Within N12-SX, Br4InNa2Tl (space group #10) (+1.5% [100] uniaxial strain) is found to have a computed Eg^dir of 3.511 eV. AuGaMg2Se4 (space group #121) was studied in AM05, where its computed Eg^dir equals 0.880 eV. Within HSE06 hybrid DFT, Li2AlIrO4 (space group P2/m) (-2% biaxial strain in the (100) plane) is found to have a computed Eg^dir of 3.721 eV. Within HSE06 hybrid DFT, LiNbO3-type zinc metatitanate (+0.8% [1-100] uniaxial strain) is found to have a computed Eg^dir of 4.594 eV. Experiment gives unstrained ZnTiO3 (R-3) a band gap of 3.1 eV. Within DFT-LDA, HfSe2 (hafnium diselenide) (space group #166) (at p = 0.5 GPa) is found to have a computed Eg^dir of 1.271 eV. When HfSe2 (1T, P-3m1) at ambient pressure is measured, the smallest direct gap is 2.02 eV (reflectivity). Within HSE06 hybrid DFT, Cs2Na3LiAsP (space group Pm) is found to have a computed Eg^dir of 0.956 eV. Within HSE06 hybrid DFT, dolomite C2CaMgO6 (+1.5% [0001] uniaxial strain) is found to have a computed Eg^dir of 7.611 eV. YAuSe2 (space group R-3m) was studied in HSEsol, where its computed Eg^dir equals 3.119 eV. Br6RbV (space group #12) was studied in r2SCAN+rVV10, where its computed Eg^dir equals 0.517 eV. Within HSE06 hybrid DFT, Ag2Br4Zn (space group #82) is found to have a computed Eg^dir of 3.356 eV, a hole effective mass (harmonic mean over directions) of 1.483 m₀, a VRH shear modulus G of 5.41 GPa, a VRH Young's modulus of 14.07 GPa, a c11 of 18.37 GPa and a c12 of 12.69 GPa. B2AsSb (space group R3m) (+2.4% biaxial strain in the (0001) plane) was studied in WC, where its computed Eg^dir equals 1.018 eV. Bi2O6PbTi (space group #146) was studied in HSE06 hybrid DFT, where its computed Eg^dir equals 3.677 eV. AlIn3P4 (space group #25) was studied in WC, where its computed Eg^dir equals 0.973 eV. In experiments on AlIn3P4 (alloy, P63mc), the band gap is 2.05 eV (nanostructure, 300 K, cathodoluminescence). Within rVV10, Br2HLa (space group #160) (in the LaHCl2 lattice) is found to have a computed Eg^dir of 3.296 eV. Within DD-RSH-CAM, Sr2Sb2O2S3 (space group C2/m) (+2.4% biaxial strain in the (001) plane, other dimensions held) is found to have a computed Eg^dir of 1.822 eV. Experimentally, unstrained Sr2Sb2O2S3 (P21/c) has a band gap of 2.44 eV (powder, diffuse reflectance). Within GGA-PBEsol, Al2PSb (space group #115) (-2% (110) biaxial strain) is found to have a computed Eg^dir of 0.418 eV.